1. K₂CoPdF₆ [P4/mmm]: CHGNet 0.3.0 (machine-learned potential) lowest zone-center optical phonon frequency (negative if imaginary) -137.2 1/cm
2. 1T-PtSe₂ [P3̄m1]: optB88-vdW lowest zone-center optical phonon frequency (negative if imaginary) 162.3 1/cm
3. SnSSe, sheet, +2% biaxial strain in its plane: PBEsol lowest zone-center optical phonon frequency (negative if imaginary) 131.9 1/cm
4. CdZn₃O₂Te₂ [P4̄m2]: MACE-MPA-0 (machine-learned potential) lowest zone-center optical phonon frequency (negative if imaginary) 17.13 1/cm
5. BaPtCd [P-6m2]: PBE lowest zone-center optical phonon frequency (negative if imaginary) 44.53 1/cm
6. In₄AlN₅ [R3m]: SevenNet-l3i5 (machine-learned potential) lowest zone-center optical phonon frequency (negative if imaginary) 54.45 1/cm
7. CuSnO₂, two-dimensional structure: PBEsol lowest zone-center optical phonon frequency (negative if imaginary) 152.8 1/cm
8. NbTa₂O₆ [P3̄m1], biaxial ε∥ = +2.4%, (0001) plane: r2SCAN lowest zone-center optical phonon frequency (negative if imaginary) -177.0 1/cm
9. gray antimony (Sb), -2.25% uniaxial deformation along [11̄00], cell otherwise fixed: r2SCAN lowest zone-center optical phonon frequency (negative if imaginary) 106.6 1/cm
10. L12 AuCu3 [Pm-3m], +3% uniaxial strain along [001]: r2SCAN lowest zone-center optical phonon frequency (negative if imaginary) 101.7 1/cm
11. Janus MoSSe [P3m1], on the lattice of GeSSe: rev-vdW-DF2 lowest zone-center optical phonon frequency (negative if imaginary) 97.96 1/cm
12. SnSi₅ [Imm2]: BLYP lowest zone-center optical phonon frequency (negative if imaginary) 100.6 1/cm
13. HgBe₂SeTe₂ [I4̄m2]: PBE lowest zone-center optical phonon frequency (negative if imaginary) 31.98 1/cm
14. TiPtSi [Pnma]: r2SCAN lowest zone-center optical phonon frequency (negative if imaginary) 75.46 1/cm
15. rock-salt TiN [Fm-3m], +2% uniaxial strain along [001], other dimensions held: PET-OMat-S (machine-learned potential) lowest zone-center optical phonon frequency (negative if imaginary) 435.4 1/cm
16. cuprite (Cu₂O): LDA+U lowest zone-center optical phonon frequency (negative if imaginary) 46.65 1/cm
17. anatase-type ZrO₂, +0.5% axial strain in the [001] direction: PBEsol lowest zone-center optical phonon frequency (negative if imaginary) 124.9 1/cm, average ε∞ 4.475, n∞ (orientational average) 2.115, birefringence (ne − no) -0.048 [measured: unstrained ZrO2 (phase not stated): refractive index = 2.05, size of the birefringence = 0.07; unstrained ZrO2 (tetragonal, P42/nmc): electronic permittivity = 4.9 (orientation average)]
18. GaAl2N3 [Immm], -2% biaxial strain in the (001) plane: PBE lowest zone-center optical phonon frequency (negative if imaginary) 188.3 1/cm, average ε∞ 5.862, n∞ (orientational average) 2.421 [measured: GaAl2N3 (alloy, P63mc): refractive index = 2.176 (film, in the basal plane, prism coupling at 632.8 nm)]
19. Al3NPAs [P3m1]: PBE lowest zone-center optical phonon frequency (negative if imaginary) 79.35 1/cm
20. CoPtSi₂Ge₂ [R3̄m]: PET-OMat-S (machine-learned potential) lowest zone-center optical phonon frequency (negative if imaginary) 67.84 1/cm
21. Cs₂NaInF₆ double perovskite: PBE lowest zone-center optical phonon frequency (negative if imaginary) 67.94 1/cm
22. CdZnSnGeO₆ [R3]: PBEsol lowest zone-center optical phonon frequency (negative if imaginary) 109.8 1/cm
23. BaPtSi₃ [I4mm], -1.5% uniaxial deformation along [001], cell otherwise fixed: PBEsol lowest zone-center optical phonon frequency (negative if imaginary) 119.5 1/cm
24. Pb3Si3WO12 [R3]: PBEsol lowest zone-center optical phonon frequency (negative if imaginary) 51.68 1/cm
25. PdAuSn₈ [C222]: PBE lowest zone-center optical phonon frequency (negative if imaginary) 35.01 1/cm
26. Al₄PSb₃ [P4̄m2], +1.5% shear deformation between [001] and [110]: PBEsol lowest zone-center optical phonon frequency (negative if imaginary) 54.13 1/cm
27. Cu2AuSb [F-43m]: PBEsol lowest zone-center optical phonon frequency (negative if imaginary) 53.23 1/cm
28. FeSe, two-dimensional structure, +2% uniaxial strain along the shortest lattice vector, other dimensions fixed: LDA (remark: doubtful) lowest zone-center optical phonon frequency (negative if imaginary) 139.7 1/cm
29. Mg₇La [P4/mmm], biaxial ε∥ = -2%, (001) plane: SevenNet-l3i5 (machine-learned potential) lowest zone-center optical phonon frequency (negative if imaginary) 86.43 1/cm
30. NbSeTe [P-3m1]: PBE+D3(BJ) lowest zone-center optical phonon frequency (negative if imaginary) 23.16 1/cm
31. MoS₂, two-dimensional structure, uniaxial strain εxx = +0.5%, x ∥ shortest lattice vector: PBE lowest zone-center optical phonon frequency (negative if imaginary) 275.6 1/cm
32. Mg₃PSb [P3m1]: PET-MAD-S 1.6+D3(BJ) (machine-learned potential) lowest zone-center optical phonon frequency (negative if imaginary) 122.2 1/cm